| compound | symmetry | system | method | remark | result | expt. |
|---|---|---|---|---|---|---|
| Al1 Cs2 Sc1 Te4 | C2 | - | DFT (PBEsol) | - | mean high-frequency relative permittivity 5.090; long-wavelength index of refraction (isotropic average) 2.256 | - |
| As1 Ga5 In1 P5 | P3m1 | - | DFT (PBEsol) | doubtful | mean high-frequency relative permittivity 11.32; average lattice thermal conductivity at 300 K 29.99 W m⁻¹ K⁻¹; phonon thermal conductivity perpendicular to the c-axis at 300 K 34.96 W m⁻¹ K⁻¹; c-axis κ_lat at 300 K 20.05 W m⁻¹ K⁻¹; directionally averaged lattice thermal conductivity at 300 K without isotope scattering 31.09 W m⁻¹ K⁻¹; long-wavelength index of refraction (isotropic average) 3.365 | - |
| F2 H1 Na3 | Immm | +0.8% uniaxial strain along [001] | HLE16 | - | mean high-frequency relative permittivity 1.832; long-wavelength index of refraction (isotropic average) 1.353 | - |
| Si3Ge3N8 | Cc | - | DFT (PBEsol) | - | mean high-frequency relative permittivity 4.738; long-wavelength index of refraction (isotropic average) 2.177 | - |
| N1 Si1 | Pnnm | - | AM05 | - | mean high-frequency relative permittivity 5.272; long-wavelength index of refraction (isotropic average) 2.296 | N1 Si1 (phase not stated): refractive index = 2.2 (at 1550 nm, LPCVD film, nominal composition) |
| Mg1 S6 V2 | C2/m | -1.5% biaxial strain in the (001) plane | DFT (r2SCAN) | doubtful | mean high-frequency relative permittivity 9.246; long-wavelength index of refraction (isotropic average) 3.041 | - |
| O6 Pt1 Se1 Sr1 | P312 | on the lattice of SrPtWO6 | DFT (LDA) | - | mean high-frequency relative permittivity 5.118; long-wavelength index of refraction (isotropic average) 2.262; optical anisotropy Δn (ne − no) -0.639 | - |
| Ca1 O4 Zn3 | Pm-3m | - | DFT (PBEsol) | doubtful | mean high-frequency relative permittivity 5.703; long-wavelength index of refraction (isotropic average) 2.388 | - |
| O6 Se1 Te1 | R-3 | - | AM05 | doubtful | mean high-frequency relative permittivity 6.009; long-wavelength index of refraction (isotropic average) 2.451 | - |
| NaBa2AgBr6 | R3 | at 2 GPa | DFT (PBEsol) | - | mean high-frequency relative permittivity 4.001; long-wavelength index of refraction (isotropic average) 2.000; optical anisotropy Δn (ne − no) -0.057 | - |
| Au4 Rb4 S1 Se2 Te1 | Imm2 | at 4 GPa | DFT (r2SCAN) | - | mean high-frequency relative permittivity 5.245; long-wavelength index of refraction (isotropic average) 2.290 | - |
| Ag2 Cd1 Ga2 S8 Zn3 | P1 | - | DFT (r2SCAN) | - | mean high-frequency relative permittivity 5.741; long-wavelength index of refraction (isotropic average) 2.396 | - |
| KVCl6 | R-3 | - | DFT (r2SCAN) | doubtful | mean high-frequency relative permittivity 4.904; long-wavelength index of refraction (isotropic average) 2.215 | - |
| Ba2 Hf1 O6 Pd1 | Fm-3m | - | DFT (PBEsol) | doubtful | mean high-frequency relative permittivity 6.981; long-wavelength index of refraction (isotropic average) 2.642 | - |
| Cs1 I6 Tl2 Y1 | R3 | - | DFT (r2SCAN) | - | mean high-frequency relative permittivity 3.714; long-wavelength index of refraction (isotropic average) 1.927; optical anisotropy Δn (ne − no) -0.022 | - |
| Br2 Cl1 In2 Rb1 | I4/mmm | - | DFT (r2SCAN) | - | mean high-frequency relative permittivity 4.374; long-wavelength index of refraction (isotropic average) 2.091 | - |
| LiAu2BiCl6 | R-3 | - | DFT (PBEsol) | - | mean high-frequency relative permittivity 4.928; long-wavelength index of refraction (isotropic average) 2.220; optical anisotropy Δn (ne − no) -0.305 | - |
| La1 Li2 Na1 P2 | P-3m1 | - | DFT (PBEsol) | doubtful | mean high-frequency relative permittivity 10.91; average lattice thermal conductivity at 300 K 3.125 W m⁻¹ K⁻¹; phonon thermal conductivity perpendicular to the c-axis at 300 K 3.737 W m⁻¹ K⁻¹; c-axis κ_lat at 300 K 1.900 W m⁻¹ K⁻¹; directionally averaged lattice thermal conductivity at 300 K without isotope scattering 3.142 W m⁻¹ K⁻¹; long-wavelength index of refraction (isotropic average) 3.303 | - |
| Na2YScSeS3 | Pm | - | r2SCAN+D3(BJ) | - | mean high-frequency relative permittivity 5.293; long-wavelength index of refraction (isotropic average) 2.301 | - |
| Cs1 I5 In4 | I4/m | - | DFT (r2SCAN) | - | mean high-frequency relative permittivity 5.307; long-wavelength index of refraction (isotropic average) 2.304 | - |
| β-Si3N4 | P63/m | - | r2SCAN+D3(BJ) | - | mean high-frequency relative permittivity 4.005; long-wavelength index of refraction (isotropic average) 2.001; optical anisotropy Δn (ne − no) 0.020 | electronic permittivity = 4, refractive index = 2.11 (β, at 589 nm, greatest principal value) |
| Ge1 K2 Se1 Te1 | P2_1/m | - | DFT (PBEsol) | doubtful | mean high-frequency relative permittivity 6.767; long-wavelength index of refraction (isotropic average) 2.601 | - |
| Ir1 Rb1 Se2 | R3m | - | DFT (PBEsol) | doubtful | mean high-frequency relative permittivity 10.53; average lattice thermal conductivity at 300 K 7.324 W m⁻¹ K⁻¹; phonon thermal conductivity perpendicular to the c-axis at 300 K 9.990 W m⁻¹ K⁻¹; c-axis κ_lat at 300 K 1.993 W m⁻¹ K⁻¹; directionally averaged lattice thermal conductivity at 300 K without isotope scattering 7.522 W m⁻¹ K⁻¹; long-wavelength index of refraction (isotropic average) 3.245 | - |
| ordered ZnS0.5Te0.5 | C2 | - | DFT (PBEsol) | doubtful | mean high-frequency relative permittivity 7.790; long-wavelength index of refraction (isotropic average) 2.791 | - |
| vacancy-ordered double perovskite Cs2ZrBr6 | Fm-3m | on the lattice of Rb2ZrBr6 | DFT (LDA) | - | mean high-frequency relative permittivity 3.740; long-wavelength index of refraction (isotropic average) 1.934; optical anisotropy Δn (ne − no) 0.000 | - |
| ordered Si1.75Ge1.25P4 | P1 | - | r2SCAN+D3(BJ)-ATM | doubtful | mean high-frequency relative permittivity 12.75; long-wavelength index of refraction (isotropic average) 3.570 | - |
| CsCl-type KH | Pm-3m | - | DFT (PBEsol) | - | mean high-frequency relative permittivity 3.236; long-wavelength index of refraction (isotropic average) 1.799; optical anisotropy Δn (ne − no) 0.000 | KH (cubic, Fm-3m): refractive index = 1.453 (at 589 nm) |
| ordered Cs2Se0.5Te0.5 | R-3m | - | HLE16 | - | mean high-frequency relative permittivity 2.839; long-wavelength index of refraction (isotropic average) 1.685; optical anisotropy Δn (ne − no) 0.003 | - |
| Br2 Pb3 S2 | C2/m | - | DFT (r2SCAN) | - | mean high-frequency relative permittivity 6.566; long-wavelength index of refraction (isotropic average) 2.562 | - |
| Mg1 Pb2 S1 Se2 | Cmc2_1 | - | DFT (PBEsol) | doubtful | mean high-frequency relative permittivity 13.77; long-wavelength index of refraction (isotropic average) 3.710 | - |
| Al1 O4 V1 | C2/m | - | DFT (PBEsol) | - | mean high-frequency relative permittivity 5.148; long-wavelength index of refraction (isotropic average) 2.269 | - |
| Ba2ZnF6 | P-3m1 | +1.5% uniaxial strain along [0001] | N12 | - | mean high-frequency relative permittivity 2.549; long-wavelength index of refraction (isotropic average) 1.597; optical anisotropy Δn (ne − no) -0.003 | - |